Calculated properties

VO2 in Pnma; PBE; formation enthalpy: -2.49 eV atom⁻¹ [lab value: VO2 (distorted TiO2 type, P21/c): formation enthalpy = -718 kJ/mol, or -2.48 eV/atom]
Sn2BiNbO6 in Pmm2; HSE06@PBE; calculated band gap: 2.64 eV
W3ZrSe8 in P-6m2; r2SCAN (remark: doubtful: it includes the strain energy of another functional's geometry); formation enthalpy: -0.73 eV atom⁻¹
Zr4Al2CN in P-3m1; PBEsol; average volume per atom: 16.6 Å3/atom
SrAg4PbO4 in C2; r2SCAN (remark: doubtful: it includes the strain energy of another functional's geometry); formation enthalpy: -0.95 eV atom⁻¹
ordered W0.5Mo0.5S2, two-dimensional structure, in-plane uniaxial ε = -1%, ⊥ shortest lattice translation; vdW-DF-cx; calculated band gap: 1.74 eV
tin(IV) selenide, two-dimensional structure, biaxially strained in plane by +2.4%; HSE06@PBE; ionization potential (IP): 6.70 eV
MgZnO2 in Pm, +1.5% shear strain between [001] and [010]; GLLB-SC; conduction-band effective mass: 0.34 m₀
tetragonal Ni5CoFe2 in P4/mmm, #123; PET-OMat-S (machine-learned potential); C44: 132.5 GPa
trigonal ScGe2BiSe5 in P3m1, #156, (0001)-plane biaxial strain: +1%; rev-vdW-DF2; average volume per atom: 25.4 Å3/atom
rhombohedral BiSr3NaO6 in R-3c, #167, ε_[1-100] = +1.2%, uniaxial; MACE-MPA-0 (machine-learned potential); elastic strain energy: 0.625 meV/atom; applied uniaxial stress (σ > 0 for tension): 1.039 GPa
rhombohedral ReMoS4 in R3m, #160; PBE+D3(BJ); calculated band gap: 0.00 eV
tetragonal niobium monophosphide in I41md, #109, (001)-plane biaxial strain: -1%; PBE; out-of-plane strain normal to (001): 0.904 %
InNa7O4 in Cmmm; SevenNet-l3i5 (machine-learned potential); bulk modulus K: 27 GPa
orthorhombic Cd3Pb2S4Se in Imm2, #44, (001)-plane biaxial strain: -0.75%; PET-MAD-S 1.6+D3(BJ) (machine-learned potential); elastic strain energy: 0.279 meV/atom; average in-plane stress (tensile positive): -0.207 GPa
hexagonal Au2Ba in P6/mmm, #191; PBEsol; average volume per atom: 27.3 Å3/atom [lab value: volume = 27.44 Å³/atom (diffraction)]
orthorhombic PtPdGeSi in Pmn21, #31; PET-OMat-S (machine-learned potential); average volume per atom: 16.0 Å3/atom
zinc-blende aluminium phosphide, ε_[110] = +2.4%, uniaxial; GFN1-xTB (tight binding); lowest optical-branch frequency at the BZ center (negative for an imaginary mode): 352.8 cm⁻¹
Na2CeYSe4 in C2/m; MACE-MPA-0 (machine-learned potential); average volume per atom: 27.3 Å3/atom
trigonal ordered Sn0.875Si0.125 in P3m1, #156, (0001)-plane biaxial strain: +1.5%; SevenNet-0 (machine-learned potential); elastic strain energy: 2.937 meV/atom; average in-plane stress (tensile positive): 0.895 GPa
alpha-trisilicon tetranitride in P31c, #159, (0001)-plane biaxial strain: -1%; HSE06@PBE; calculated min. direct gap: 6.351 eV [lab value: unstrained Si3N4 (P31c): optical gap = 5.6 eV (powder, diffuse reflectance edge)]
trigonal Zr10Ge7 in P-31m, #162; PET-OMat-S (machine-learned potential); formation enthalpy: -0.82 eV atom⁻¹
rhombohedral GaLiCs2Cl6 in R-3m, #166; HSE06; calculated band gap: 4.61 eV
monoclinic Sc2YLaO6 in Cm, #8, ε_[100] = +2.25%, uniaxial; r2SCAN (remark: doubtful); hole effective mass (harmonic mean over directions): 1.832 m₀
tetragonal TaBiSr2O6 in P4/mmm, #123; r²SCAN+rVV10 (remark: doubtful: it includes the strain energy of another functional's geometry); formation enthalpy: -2.59 eV atom⁻¹
tetragonal SnTiBa2O6 in P4/mmm, #123, ε_[001] = -2.4%, uniaxial; SevenNet-0 (machine-learned potential); average volume per atom: 13.7 Å3/atom
W3Mo5 in C2, -2.4% biaxial strain in the (001) plane; EAM (force field); elastic strain energy: 29.25 meV/atom; average in-plane stress (tensile positive): -12.64 GPa
monoclinic ZrCu in Cm, #8; MACE-MPA-0 (machine-learned potential); average volume per atom: 17.8 Å3/atom
trigonal ordered Cd0.5Zn0.5S0.75Se0.25 in P3m1, #156; RPBE; lowest optical-branch frequency at the BZ center (negative for an imaginary mode): 23.83 cm⁻¹
Cr2O3 in R-3c, at 5 GPa; PBE; maximum local spin moment: 2.498 μ_B [lab value: Cr2O3 (R-3c) at ambient pressure: ordered moment = 2.48 μB (for Cr, by spherical neutron polarimetry)]
tetragonal Al10W3NbTi2 in P4mm, #99, under biaxial strain of +3% in the (110) plane, other dimensions fixed; LDA (remark: doubtful); elastic strain energy: 30.05 meV/atom
tetragonal WCa2TeO8 in I-4, #82; PBEsol (remark: doubtful); hole effective mass (harmonic mean over directions): 2.881 m₀